Calculated properties

Task: estimate the PBE result for Ti₂TaNbRu₈Al₄ (space group I4/mmm).
Answer: energy of formation -0.72 eV per atom

In experiments on undoped HfGeTe4 (Cmc21), the optical gap is 0.6 eV (assuming an indirect gap, at room temperature, from a Tauc plot of absorption).
Task: estimate the r²SCAN+rVV10 result for the neutral tellurium vacancy (site 2 of 4) in HfGeTe₄ (space group Cmc2₁) (cell size N_atoms = 36).
Answer: calculated widest gap near the Fermi level 0.561 eV and calculated gap between filled and empty levels 0.561 eV

Q: What does r²SCAN give for a (010) slab of HfZr₂N₃ (space group C2/m) (thickness t = 9.6 Å)?
A: The density of states within about 0.2 eV of the Fermi level is 0.340 states/eV per atom.

Task: estimate the r²SCAN result for an indium substitutional on hafnium in Ba₂HfZrO₆ (space group P4/mmm) (1 out of 4).
Answer: lattice constant a 4.198 Å, lattice constant c 8.396 Å, mean distance from the doped site to its 6 nearest neighbours 2.160 Å and change in volume per atom 0.967 %

Task: estimate the rev-vdW-DF2 result for boron arsenide (space group P6̄m2) (remark: doubtful).
Answer: energy of formation 0.36 eV per atom

Q: What does PET-MAD-S 1.6 (machine-learned potential) give for K4Se5S (space group Cm)?
A: The energy of formation is -0.96 eV per atom.

Task: estimate the PBEsol result for Na2Mn2AsSb (space group P4mm) (remark: not the ground state).
Answer: lattice constant a 3.914 Å and lattice constant c 7.553 Å

Task: estimate the LDA result for a silicon substitutional on gallium in InGaSe₂ (space group R3m) (1 out of 7).
Answer: calculated gap between filled and empty levels 0.000 eV

Task: estimate the PBEsol result for a (010) slab of Na₅LiC₆ (space group Imm2) (thickness t = 6.1 Å).
Answer: surface energy 0.42 J/m²

Q: What does PBEsol give for NaOH (space group Pbcm)?
A: The lattice constant a is 3.083 Å, the lattice constant b is 5.983 Å and the lattice constant c is 6.190 Å.

Task: estimate the PBEsol result for an antimony substitutional on tellurium in marcasite iron ditelluride (space group Pnnm) (1 out of 16).
Answer: density of states within about 0.4 eV of the Fermi level 0.396 states/eV per atom

Task: estimate the HSE06@PBE result for a (110) slab of tetragonal germania (thickness t = 9.4 Å).
Answer: electron affinity 5.97 eV

Q: What does PBE give for the (11-20) surface of CoAg (space group P-6m2) (5.3 Å film) (remark: doubtful)?
A: The spin polarisation near the Fermi level is -63.99 %.

Experimentally, NbN (phase not stated) has a work function of 3.92 eV.
Q: What does r²SCAN give for a (112̄0) slab of delta′-niobium nitride (thickness t = 6.0 Å)?
A: The work function is 3.79 eV.

Task: estimate the LDA result for a (010) slab of alpha-vanadium(V) oxide (thickness t = 5.8 Å).
Answer: ionization potential 6.61 eV

Task: estimate the PBE result for HfZr5 (space group P6/mmm) (remark: doubtful: it includes the strain energy of another functional's geometry).
Answer: energy of mixing from Zr and Hf in the P6/mmm structure -20.25 meV/atom

Task: estimate the PBEsol+D3(BJ) result for In2GaAl2As5 (space group R3m).
Answer: calculated band gap 0.33 eV

Task: estimate the r²SCAN result for an arsenic substitutional on silicon in CaPd₂Si₂ (space group I4/mmm) (1 out of 10).
Answer: density of states within about 0.4 eV of the Fermi level 0.472 states/eV per atom

Q: What does rVV10 give for the neutral iron vacancy in CdI2-type iron(II) iodide (supercell of 27 atoms, under iron-rich conditions)?
A: The defect formation energy is -0.36 eV.

Task: estimate the PBE result for SrPd₂PAs (space group P4mm).
Answer: energy of formation -0.78 eV per atom

Q: What does HSE06 give for the (11-20) surface of InAlPAs (space group R3m) (12.4 Å film)?
A: The electron affinity is 3.81 eV.

Task: estimate the r²SCAN result for Nb₃MoCN₂ (space group I4mm).
Answer: density of states within about 0.4 eV of the Fermi level 0.503 states/eV per atom

Task: estimate the r²SCAN result for a (100) slab of Zr₃Si (space group P4₂/n) (thickness t = 10.9 Å).
Answer: work function 3.47 eV

Q: What does PBE give for the (010) surface of W3SiGe5 (space group Fmm2) (14.1 Å film)?
A: The surface energy is 1.61 J/m².